{"formula": "trigonal ScLuAl2O6", "sg": "P-3m1, #164", "xc": "LDA", "hole mass (harmonic mean over directions) [m_e]": 1.060}
{"formula": "orthorhombic BaCaTi2O6", "sg": "Amm2, #38", "xc": "GGA-PBEsol", "energy of formation [eV per atom]": -3.22}
{"formula": "PtZrTiS6", "case": "ultrathin sheet, +0.75% biaxial strain in its plane", "xc": "GGA-PBE", "hole mass (harmonic mean over directions) [m_e]": 0.452, "energy relative to the unstrained cell [meV/atom]": 0.762, "mean in-plane stress, positive in tension [N/m]": 0.560}
{"formula": "trigonal Zn3S2Se", "sg": "P3m1, #156", "case": "at 6 GPa", "xc": "PBE+D3", "volume [Å³ per atom]": 19.3}
{"formula": "In2SeS", "sg": "Pmn21", "xc": "PBEsol+SOC", "hole mass (harmonic mean over directions) [m_e]": 0.636}
{"formula": "tetragonal Sr2ZrRuO6", "sg": "I4/m, #87", "case": "+3.6% uniaxial strain along [100]", "xc": "GGA-PBEsol", "density of states within about 0.2 eV of the Fermi level [states/eV per atom]": 0.262, "spin polarisation near the Fermi level [%]": -93.25, "largest spin moment on one atom [μB]": 1.058, "energy relative to the unstrained cell [meV/atom]": 9.406, "uniaxial stress, positive in tension [GPa]": 6.682}
{"formula": "orthorhombic NiFe", "sg": "Fmmm, #69", "case": "+2% uniaxial strain along [100]", "xc": "EAM (force field)", "energy relative to the unstrained cell [meV/atom]": 1.362, "uniaxial stress, positive in tension [GPa]": 1.658}
{"formula": "tetragonal TiMoN", "sg": "I-4m2, #119", "xc": "PET-MAD-S 1.6 (machine-learned potential)", "volume [Å³ per atom]": 12.0}
{"formula": "tetragonal Sr3Fe2O5F2", "sg": "I4/mmm, #139", "xc": "PBE+U", "net moment [μB per atom]": 0.00}
{"formula": "wurtzite lithium chloride", "xc": "GGA-PBEsol", "density [g/cm³]": 1.748, "mean distance to the nearest neighbour [Å]": 2.355, "lattice constant a [Å]": 3.883, "lattice constant c [Å]": 6.169, "mean distance from the Cl site to its 4 nearest neighbours [Å]": 2.357, "expt.": "LiCl (P63mc): a = 3.852, c = 6.118 Å (film, 223 K, powder X-ray diffraction); LiCl (rock salt, Fm-3m): density = 2.068 g/cm³ (295 K, X-ray density)"}
{"formula": "trigonal W2SeTe3", "sg": "P3m1, #156", "case": "+1.2% biaxial strain in the (0001) plane", "xc": "rVV10", "volume [Å³ per atom]": 25.7}
{"formula": "cubic NbWMo2", "sg": "Fm-3m, #225", "xc": "rSCAN", "remark": "doubtful: it includes the strain energy of another functional's geometry", "energy of formation [eV per atom]": -0.11}